ordered Si0.5Ge0.5O2 (space group Cmmm)
functional: WC
calculated direct band gap: 2.631 eV

TiTa (space group P3m1)
functional: EAM (force field)
average volume per atom: 17.8 Å3/atom

NbPtSe4 (space group P2/m), at 6 GPa
functional: PBE+D3(BJ)
a-axis lattice constant: 5.388 Å
unit-cell edge length b: 3.556 Å
c-axis lattice parameter: 6.048 Å
theoretical density: 8.657 g/cm^3
average nearest-neighbor distance ⟨d_NN⟩: 2.535 Å
shortest Nb nearest-neighbour distance: 2.534 Å

NiIrCu (space group I4mm), at 3 GPa
functional: PBEsol
density of electronic states g(E) within roughly 0.2 eV on either side of the Fermi level: 1.292 states/eV per atom
average Fermi velocity: 2.657 10⁵ m/s

MgH2 (space group Pa-3)
functional: PBE
average volume per atom: 9.3 Å3/atom
lab value: MgH2 (P42/mnm): volume = 10.27 Å³/atom (diffraction)

PbSi5N8 (space group I-4)
functional: GFN1-xTB (tight binding)
minimum optical phonon frequency ω_min at the Γ point (imaginary modes negative): 122.4 cm-1

Sr2MgGe2O7 (space group P-421m), +0.5% uniaxial strain along [001]
functional: PET-MAD-S 1.6 (machine-learned potential)
average volume per atom: 14.8 Å3/atom

Ruddlesden-Popper strontium orthostannate (space group I4/mmm)
functional: PBE
average volume per atom: 15.3 Å3/atom

Hg2Mn3O8 (space group C2/m)
functional: PBEsol
net magnetic moment μ: 0.69 μ_B/atom

B2AsSb (space group P-4m2), +2% equibiaxial strain in (001), other strain components zero
functional: HSE06
calculated bandgap: 1.38 eV

ordered In0.5Al0.5Sb (space group P3m1)
functional: LDA (VWN)
calculated bandgap: 0.17 eV

LiO3Cl (space group Pnma)
functional: PBEsol
theoretical density: 2.518 g/cm^3
average nearest-neighbor distance ⟨d_NN⟩: 1.607 Å
lab value: LiO3Cl (phase not stated): density = 2.631 g/cm³ (293 K)

thallium arsenic selenide (Tl3AsSe3) (space group R3m)
functional: LDA
remark: doubtful: it includes the strain energy of another functional's geometry
ΔE_f: -0.20 eV per atom

CuAu-ordered Ga0.5Al0.5As (space group P-4m2), biaxially strained by -2% in the (001) plane
functional: SCAN
calculated direct band gap: 1.522 eV

Li2AgSn (space group Fm-3m)
functional: LDA
remark: without LO-TO splitting
top zone-centre optical mode: 366 cm-1

β-germanium telluride
functional: GW (G0W0@PBE)
calculated bandgap: 0.55 eV
lab value: GeTe (amorphous): optical gap = 0.5 eV (300 K, photon energy where absorption coefficient is 100 cm-1, optical absorption)

FePtNi2 (space group P4mm)
functional: PBE
net magnetic moment μ: 1.08 μ_B/atom

ordered Hf0.25Ti0.75 (space group P4/mmm), [110], [001] shear strain component = +2.25%
functional: PET-OMAD-S (machine-learned potential)
minimum optical phonon frequency ω_min at the Γ point (imaginary modes negative): 99.55 cm-1

MgGeO2 (space group P4mm), at 1 GPa
functional: HSE06@PBE
calculated direct band gap: 2.532 eV

ThFe4Al8 (space group I4/mmm), +0.75% axial strain in the [110] direction
functional: PBEsol
average volume per atom: 14.6 Å3/atom

In5Cl9 (space group R-3c)
functional: PBEsol
a-axis lattice constant: 12.24 Å
c-axis lattice parameter: 17.40 Å
theoretical density: 3.943 g/cm^3
average nearest-neighbor distance ⟨d_NN⟩: 2.651 Å
shortest In nearest-neighbour distance: 2.426 Å
longest In–neighbour distance in the first coordination sphere: 3.396 Å
lab value: a = 12.343, c = 17.831 Å (diffraction)

Sc2CoNbO6 (space group C2/m)
functional: optB88-vdW
highest spin magnetic moment among all atomic sites: 1.954 μ_B

Mn3Tl2Te6O18 (space group P-1)
functional: r2SCAN
highest spin magnetic moment among all atomic sites: 4.520 μ_B

hafnium germanate (HfGeO4) (space group I-4m2)
functional: MACE-MPA-0 (machine-learned potential)
G_Hill: 62.72 GPa
Young's modulus (Voigt–Reuss–Hill average): 167.3 GPa
C11: 279.1 GPa
C12: 93.26 GPa
C13: 128.4 GPa
C33: 254.1 GPa

NaMgP (space group P63mc), +2.25% biaxial strain in the (0001) plane
functional: LDA
remark: without LO-TO splitting
top zone-centre optical mode: 341 cm-1

Ba2ZrTiO6 (space group P4/mmm), +2% uniaxial strain along [001]
functional: r2SCAN
remark: doubtful
effective mass of electrons: 0.74 m₀

gallium nitride (GaN)
functional: MACE-MPA-0 (machine-learned potential)
G_Hill: 102.0 GPa
Young's modulus (Voigt–Reuss–Hill average): 251.1 GPa
C11: 309.8 GPa
C12: 103.0 GPa
C13: 56.24 GPa
C33: 346.5 GPa
lab value: shear modulus = 123 GPa (isotropic average of measured elastic constants), Young's modulus = 323 GPa (single crystal, 298 K), C11 = 390 GPa (298 K), C12 = 141 GPa (wurtzite, 300 K), C13 = 103.7 GPa (wurtzite, 0 K, antenna-transmission acoustic resonance), C33 = 381 GPa (wurtzite, single crystal, GaN substrate)

wurtzite GaP (space group P63mc), +1.5% biaxial strain in the (0001) plane, other dimensions held
functional: LDA
hole effective mass (harmonic mean over directions): 0.237 m₀
elastic strain energy: 6.052 meV per atom
average in-plane stress (tensile positive): 3.213 GPa
lab value: unstrained GaP (cubic, F-43m): hole mass = 0.6 m_e

cubic antiperovskite Cu3PdN
functional: PBE
compression modulus: 169 GPa

TiCrN2 (space group P4/mmm), biaxially strained by +2.4% in the (110) plane
functional: optB86b-vdW
net magnetic moment μ: 0.62 μ_B/atom

LiO4Cl, two-dimensional (2D) nanosheet
functional: PBE+D3(BJ)
electron affinity χ: 2.05 eV

GeSi2C3 (space group I-4m2)
functional: PBE0@PBE
calculated direct band gap: 3.707 eV